First-principles data

Compound  Space group  Case  expt.  Theory  Remark  Result
1T-PtS2  -  +4.5% [11-20]/[0001] shear strain  unstrained PtS2 (P-3m1): band gap = 0.95 eV  DD-r²SCANH  -  calculated electronic band gap 1.06 eV
Co5Al3  P3m1  -  -  EAM (force field)  doubtful: it relaxed to a cell whose proportions differ from the given one's by over 8%  elastic stiffness c44 38.63 GPa; ν_VRH 0.334; polycrystalline longitudinal sound velocity 5.121 km/s; isotropic aggregate VS 2.558 km/s; Debye temperature from elastic constants 364.4 K
NbCu2CoAl2  Pmma, orthorhombic  fixed NbRu2CoAl2 cell  -  r2SCAN meta-GGA  -  average nearest-neighbor distance 2.518 Å; Cu-site bond length averaged over the 14 nearest neighbours 2.824 Å
IrPd2NiSi4  Pm  -  -  r2SCAN meta-GGA  -  volume 14.0 Å3/atom
SrPt2P2  I4/mmm, tetragonal  -  -  DFT (PBEsol)  -  volume 17.5 Å3/atom
Zr2Ga3  Cmcm  -  Zr2Ga3 (Fdd2): volume = 17.85 Å³/atom (diffraction)  HSE06 hybrid DFT  -  volume 18.4 Å3/atom
TeAsBr  P3m1, trigonal  -  -  DFT-LDA  -  CBM effective mass 0.20 m₀
Ca2CrO4  I4/mmm  no spin  -  DFT (PBEsol)  -  volume 11.3 Å3/atom
CoAu4Cu3  P3m1, trigonal  -  -  PET-OMat-S (machine-learned potential)  -  B0 138 GPa
CaMoO4  I41/a, tetragonal  pressurized to 16 GPa  CaMoO4 (I41/a) at ambient pressure: bulk modulus = 83 GPa  r2SCAN meta-GGA  -  B0 156 GPa
In7PAs4Sb2  R3m  +1.5% biaxial strain in the (10-10) plane  -  PET-OMat-S (machine-learned potential)  -  strain energy 3.571 meV/atom; avg. in-plane stress (+ = tension) 1.218 GPa
CaAg2S2  P-3m1  -  -  WC+SOC  -  hole effective mass (harmonic mean over directions) 0.343 m₀
3R-CuInO2  -  -  -  GW (G0W0@PBE)  -  calculated minimum vertical band gap 1.887 eV
PtAuSn6  R-3, rhombohedral  -  -  PET-OMAD-S (machine-learned potential)  -  lowest optical phonon frequency at Γ (imaginary shown as negative) 26.70 1/cm
SnSc2Se2Te2  C2, monoclinic  C2 ordered phase  -  r2SCAN meta-GGA  -  hole effective mass (harmonic mean over directions) 0.343 m₀; relative energy vs. Imm2 ordering -9.581 meV/atom
Ga2Al2AsSb3  Fmm2  Amm2 order  -  r2SCAN meta-GGA  -  hole effective mass (harmonic mean over directions) 0.159 m₀; relative energy vs. Pmm2 ordering -3.105 meV/atom